Crystal  Symmetry  Theory  Remark  Result  observed
double perovskite Ba2MgReO6  -  DFT-r2SCAN  -  largest atomic moment 0.47 μB; magnetisation 0.09 T; size of the spin polarisation at Fermi level 100 %; lead of parallel spins over the best other order 16.4 meV per magnetic atom  saturation moment per atom = 0.0307 μB (2 K, magnetometry at 7 T along the easy [110] axis)
Ba2PtAl  R3m  DFT-r2SCAN  the magnetic order is undecided  largest atomic moment 0.05 μB; magnetisation 0.05 T; size of the spin polarisation at Fermi level 12 %  -
Hf2Fe7  C2/m  r2SCAN+rVV10  -  largest atomic moment 2.69 μB; magnetisation 1.49 T; size of the spin polarisation at Fermi level 12 %; lead of parallel spins over the best other order 79 meV per magnetic atom  -
CaLaCrVO6  Pc  r2SCAN+U  -  largest atomic moment 2.32 μB; magnetisation 0.00 T  -